When tetragonal TaCo2Al5(100) surface (I4/mmm) (7.8 Å thin film) is calculated with DFT (r2SCAN), the work function is 4.6 eV.
We ran hybrid DFT (HSE06) on Cd replacing In (Cd_In) in tetragonal RhPdIn2 (P4/mmm) (1-in-16 replacement) and found that its substitution energy is 0.1 eV.
When Mg4ZnSTe4 (P1) is calculated with DFT (r2SCAN), the volume is 30 Å³/atom.
We ran hybrid DFT (HSE06) on N replacing O (N_O) (site 2 of 2) in tetragonal LaSi2TaO8 (I-4) (1-in-32 replacement) (remark: doubtful: the cells may differ in a second way, such as a distortion that only some of them made, so their differences needn't come from the stated change) and found that its lattice constant c is 11.82 Å and its change in volume per atom is 4.848 %.
We ran HSE12 on tetragonal ZrTaIr6 (P4/mmm) and found that its density of states within about 0.4 eV of the Fermi level is 0.295 states/eV per atom.
We ran PET-MAD-S 1.6 (machine-learned potential) on trigonal Zr2S(11-20) surface (P-3m1) (14.1 Å thin film) and found that its surface energy is 1.8 J/m2.
We ran hybrid DFT (HSE06) on V substituting for Al in rhombohedral BiAlO3 (R3c) (7.14% V) and found that its net spin moment of the cell is 2 μB and its largest spin moment on one atom is 1.827 μB.
In the lab, undoped CdP2 (P43212) shows a band gap of 2.02 eV (single crystal, 293 K). We ran hybrid DFT (HSE06) on W replacing Cd (W_Cd) in orthorhombic cadmium diphosphide (CdP2) (Pna2_1) (1-in-8 replacement) and found that its calculated widest gap near the Fermi level is 0.780 eV and its calculated gap between filled and empty levels is 0.780 eV.